Calculated properties

Task: estimate the PBEsol on r²SCAN+rVV10 geometries result for a vacuum-separated HfO2 (112) slab containing 8 cation planes and constructed from the tetragonal structure (space group P42/nmc) (orientation given for a 3.6 × 3.6 × 5.2 Å bulk cell, 1 × 2 nitrogen atoms replacing 1 × 3 oxygen atoms per 36 Å² cell on each face) (remark: not checked against measurements; it may have no barrier to the lower form; only metastable).
Answer: E_surf (mean of both faces, relative to the crystal and free NH3 and H2O at 0 K) 3.38 J/m²

Q: What does PBEsol on r²SCAN+rVV10 geometries give for a free-standing (100) film of 6 cation layers cut from α-PbO2-type (Pbcn) GeO2 (indexed on a 4.3 × 5.3 × 4.8 Å cell, with 1 H2O taken up on each face per 25 Å² cell) (remark: the same calculation in r2SCAN+rVV10 missed its lab check)?
A: The E_surf (mean of both faces, relative to the crystal and free H2O at 0 K) is 0.39 J/m² and the mean H2O uptake energy per molecule, relative to the adsorbate-free film (negative if downhill) is -1.977 eV.

Q: What does r²SCAN+rVV10 on rescaled PBEsol geometries give for the (210) surface of Ir in Fm-3m (unreconstructed, vicinal to (110)) (remark: not checked against measurements)?
A: The E_surf is 3.71 J/m².

Task: estimate the PBEsol on r²SCAN+rVV10 geometries result for the 6-cation-layer brookite TiO2(111) slab in vacuum (Miller indices referred to a 9.2 × 5.4 × 5.1 Å cell, clean surface) (remark: not checked against measurements).
Answer: E_surf (mean of both faces) 0.89 J/m² and magnitude of the vacuum potential step across the slab 0.01 eV

Q: What does r²SCAN+rVV10 on rescaled PBEsol geometries give for the (112) surface of TiN in Fm-3m (unreconstructed, vicinal to Ti-ended (111), lowest-energy edge termination in PBEsol at midway chemical potentials, whose least coordinated atom is N with 3 neighbours, with 1.3 more N atoms per period than the crystal and its terraces would have) (remark: not checked against measurements; a single point with large forces left, so relaxing it would change the energy; run without spin, though a magnetic state lies lower)?
A: The E_surf (chemical potentials midway between the pure elements' limits) is 3.31 J/m².

Task: estimate the LDA on rescaled PBEsol geometries result for the (3 3 -2) surface of MoSi2 (C11b structure, unreconstructed, vicinal to (110), third lowest-energy edge termination in PBEsol at midway chemical potentials, whose least coordinated atom is Mo with 5 neighbours, with 1 fewer Si atom per period than the crystal and its terraces would have) (remark: not checked against measurements).
Answer: E_surf (chemical potentials midway between the pure elements' limits) 2.93 J/m²

As measured, Ni (Fm-3m) has a mean surface energy of 1.73 J/m².
Task: estimate the PBEsol result for the (221) surface of Ni in Fm-3m (unreconstructed, vicinal to (111)) (remark: not checked against measurements).
Answer: E_surf 2.59 J/m²

Q: What does r²SCAN+rVV10 give for a free-standing (001) film of 6 cation layers cut from antipolar orthorhombic (Pbca) Hf0.5Zr0.5O2 (indexed on a 10.0 × 5.2 × 5.1 Å cell, Hf and Zr in alternate planes, at +3% biaxial strain, bare) (remark: not checked against measurements; it may have no barrier to the lower form; only metastable)?
A: The E_surf (mean of both faces, relative to the equally strained crystal) is 1.94 J/m², the E_rel (ref. bulk m-phase, P21/c, at zero strain) is 674.1 meV per cation, the E − E_min (E_min: lowest energy found for this film) is 64 meV per cation and the magnitude of the vacuum potential step across the slab is 0.16 eV.

Task: estimate the one-shot HSE06 on r²SCAN+rVV10 orbitals and geometries result for a freestanding (111) film of cubic-phase CeO2 (fluorite, space group Fm-3m) with a thickness of 5 cation layers (uncapped, biaxial strain: +2%) (remark: not checked against measurements).
Answer: E_surf (mean of both faces, relative to the equally strained crystal) 0.94 J/m², energy relative to the bulk cubic (fluorite, Fm-3m) phase without strain 345.5 meV per cation and energy of the equally strained crystal that it was cut from relative to the bulk cubic (fluorite, Fm-3m) phase without strain 34.6 meV per cation

Measurements on Co (Fm-3m) find a mean surface energy of 1.95 J/m² (solid-vapour, near melting point).
Task: estimate the RPBE on rescaled PBEsol geometries result for the (111) surface of Co (cobalt) in Fm-3m, #225 (unreconstructed surface) (remark: not checked against measurements).
Answer: E_surf 1.84 J/m²

Measurements on Pt (Fm-3m) find a mean surface energy of 2.49 J/m² (by extrapolating the liquid's surface tension to 0 K).
Q: What does RPBE on rescaled PBEsol geometries give for the (401) surface of Pt in Fm-3m (unreconstructed, vicinal to (100)) (remark: not checked against measurements)?
A: The E_surf is 1.63 J/m².

Q: What does one-shot HSE06 on r²SCAN+rVV10 orbitals and geometries give for a vacuum-separated ZrO2 (001) slab containing 6 cation planes and constructed from the nonpolar orthorhombic structure (space group Pbcn) (indexed with a = 5.0 Å, b = 5.6 Å, c = 5.2 Å, coverage of 1 H2O per 28 Å² on each surface) (remark: the same calculation in r2SCAN+rVV10 missed its lab check; the Pbcn crystal isn't quite a minimum; it may have no barrier to the lower form; only metastable)?
A: The E_surf (mean of both faces, relative to the crystal and free H2O at 0 K) is 0.68 J/m².

Task: estimate the r²SCAN on r²SCAN+rVV10 geometries result for an isolated (0001)-oriented La2O3 film with 4 cation layers, taken from the hexagonal P-3m1 structure (indexed on a 3.9 × 3.9 × 6.1 Å cell, 2×2 supercell, 2 extra O per face bound as peroxide, per 53 Å² cell) (remark: not checked against measurements).
Answer: E_surf (mean of both faces, relative to the crystal and free O2 at 0 K) 0.80 J/m², ΔE vs. bulk hexagonal (P-3m1) plus isolated O2 at 0 K 334.3 meV per cation, energy change on O2 uptake by the bare film to form peroxide, per oxygen atom added (negative if favored) 0.018 eV and magnitude of the vacuum potential step across the slab 0.00 eV

Q: What does r²SCAN on r²SCAN+rVV10 geometries give for a freestanding ZnO thin film with (100) surfaces and 8 cation layers derived from the Fm-3m rocksalt structure (2×2 supercell, 4 H2O adsorbed on each surface per 36 Å² cell) (remark: the same calculation in r2SCAN+rVV10 missed its lab check)?
A: The E_surf (mean of both faces, relative to the crystal and free H2O at 0 K) is -0.56 J/m² and the mean H2O uptake energy per molecule, relative to the adsorbate-free film (negative if downhill) is -0.783 eV.

Task: estimate the r²SCAN+rVV10 result for a free-standing (110) film of 6 cation layers cut from rutile (P42/mnm) SnO2 (2×1 cell, bare) (remark: not checked against measurements).
Answer: E_surf (mean of both faces) 1.54 J/m², formation energy from the bulk rutile polymorph (P42/mnm) 343.8 meV per cation and magnitude of the vacuum potential step across the slab 0.00 eV